rutile MgF2 (space group P42/mnm) by hybrid DFT (HSE06) → second-order elastic constant C<sub>33</sub> 205 GPa, second-order elastic constant C<sub>44</sub> 55.4 GPa, second-order elastic constant C<sub>66</sub> 95.3 GPa; vs observed: C33 204.9 GPa (single crystal, 300 K), C44 56.5 GPa (single crystal), C66 95.7 GPa (298 K, ultrasonic pulse superposition)
TlTiO(PO<sub>4</sub>) (thallium titanyl phosphate) (space group Pna2<sub>1</sub>) by hybrid DFT (HSE06) → ΔH<sub>f</sub> -2.46 eV atom⁻¹
rock-salt cobaltous oxide, lattice parameters and atomic positions from r2SCAN+U by r²SCAN+U with independent particles and HSE06's gap, where absorption reaches 1 per μm (remark: by direct transitions alone, 0.77 eV above the indirect gap) → calculated E<sub>g</sub> (optical) 4.25 eV
Zr<sub>5</sub>Pb<sub>3</sub> (space group P6<sub>3</sub>/mcm) by r²SCAN+rVV10, corrected for spin-orbit coupling → ΔH<sub>f</sub> -0.41 eV atom⁻¹; vs observed: formation enthalpy -404.8 kJ/mol (high-temperature direct synthesis calorimetry)
cotunnite (plumbous chloride) by optB86b-vdW → a-axis length 7.576 Å, unit-cell edge length b 4.530 Å, lattice constant c 9.095 Å; vs observed: a = 7.608, b = 4.525, c = 9.03 Å (diffraction, on the paper's own axes)
YAuGe (space group P6<sub>3</sub>mc) by r²SCAN+D4 → volume 20.7 A^3/atom; vs observed: volume 20.52 Å³/atom (diffraction)
orthorhombic zinc monoantimonide (space group Pbca) by RPBE → second-order elastic constant C<sub>33</sub> 75.8 GPa, second-order elastic constant C<sub>44</sub> 18.4 GPa, second-order elastic constant C<sub>66</sub> 27.5 GPa
ErPdBi (space group F-43m) by rev-vdW-DF2 → bulk modulus B 87 GPa